Calculated properties

r²SCAN predicts that the (0001) face of kagome FeSn (P6/mmm, #191) (Fe3Sn termination above 2 Sn) has an electron work function of 4.72 eV. As measured, FeSn (hexagonal kagome (alternating Fe3Sn and Sn2 layers), P6/mmm) has a work function of 4.1 eV (film, (0001) face, secondary electron cut-off photoemission).
r²SCAN predicts that the (10-11) face of ordered ZrSb0.25As0.25P0.5 (P-6m2, #187) (As termination above Zr and P) has an electron work function of 4.17 eV.
r²SCAN predicts that the (10-10) face of YAl2Si2 (P-3m1, #164) (half a plane of Y termination above AlSi) has an electron work function of 3.14 eV.
r²SCAN predicts that the (001) face of YRhIr (Imma, #74) (Y termination above 2 Ir) has an electron work function of 3.11 eV.